Calculated properties

Mo1 Se2, 2D sheet by HSE03 -> ionization potential (IP) 5.64 eV
tetragonal Si5 Sn1(100) surface (I4̄m2, tetragonal), film thickness: 4.0 Å, termination: H by HSE06@PBE -> ionization potential (IP) 5.11 eV
rhombohedral La1 Na1 O2(112̄0) surface (R3̄m, rhombohedral), t_film = 5.4 Å by SCAN -> ionization potential (IP) 3.49 eV
cubic ZnS(110) surface, t_film = 15.1 Å by DFT (PBE) -> ionization potential (IP) 6.04 eV [expt.: ionisation energy = 7.5 eV ((110) face, photoemission)]
orthorhombic Ba1 Ca1 O6 Zr2(100) surface (Imm2, orthorhombic), t_film = 5.8 Å by AM05 -> ionization potential (IP) 4.59 eV
monoclinic Al4 As3 Sb1(010) surface (Cm, monoclinic), t_film = 10.4 Å by DFT (PBE) -> ionization potential (IP) 5.15 eV
orthorhombic Ag2 Ba1 S4 Sn1(001) surface (I222, orthorhombic), t_film = 8.3 Å by DFT (PBE) -> ionization potential (IP) 5.29 eV
HfZrSe4 (C2/m), sheet, 4 layers by PBE+D3(BJ) -> ionization potential (IP) 5.45 eV
S4 Se4 Si3 Sn1, 2D sheet by DFT (PBE) (remark: doubtful) -> ionization potential (IP) 5.99 eV
Pb4TeSSe2 (P4mm), (110) surface, 15.4 Å film by DFT (PBE) -> ionization potential (IP) 4.34 eV
rhombohedral K4 P2 Zn1(112̄0) surface (R3̄m, rhombohedral), t_film = 14.1 Å by DFT-LDA -> ionization potential (IP) 2.98 eV
HfSiC2 (P3m1), (11-20) surface, 8.3 Å film by HSE03 -> ionization potential (IP) 3.88 eV
wurtzite InP (P63mc), (10-10) surface, 7.2 Å film by HSE06 hybrid DFT -> ionization potential (IP) 5.56 eV [expt.: InP (F-43m): ionisation energy = 5.85 eV]
In3PAsSb (P3m1), (11-20) surface, 6.5 Å film by DFT (PBE) -> ionization potential (IP) 4.80 eV
monoclinic InSe (C2/m), sheet, 2 layers by r²SCAN+D3(BJ) -> ionization potential (IP) 5.65 eV
MgO (Fm-3m), (001) surface, 16.8 Å film by HSE06 hybrid DFT -> ionization potential (IP) 6.38 eV [expt.: MgO (Fm-3m): ionisation energy = 6.7 eV (MIES)]
In4Te2SeS (Pm), sheet, 2 layers by PBE0+D4 -> ionization potential (IP) 6.08 eV
monoclinic Mo2 S3 Se1 (Cm, monoclinic), 2D sheet, 2L by PBE+D3(BJ) (remark: doubtful) -> ionization potential (IP) 5.31 eV
Ba1 Cl2, (001)-oriented film, ca. 9 Å thick by DFT-LDA -> ionization potential (IP) 7.06 eV
2H-WTe2 (P63/mmc), sheet, 3 layers by r2SCAN meta-GGA -> ionization potential (IP) 4.73 eV
perovskite NaSbO₃(100) surface (Pnma, orthorhombic), t_film = 11.0 Å by r2SCAN meta-GGA -> ionization potential (IP) 6.48 eV
rhombohedral Bi1 S1 Sb1 Te2 (R3m, rhombohedral), 2D sheet, 3L by PBE+D3 (remark: doubtful) -> ionization potential (IP) 4.55 eV
Sc2Se2Te (R-3m), sheet, 3 layers by rev-vdW-DF2 -> ionization potential (IP) 5.81 eV
tetragonal Hf1 O4 Si1(100) surface (P4̄2₁m, tetragonal), t_film = 9.0 Å by DFT (PBE) -> ionization potential (IP) 7.34 eV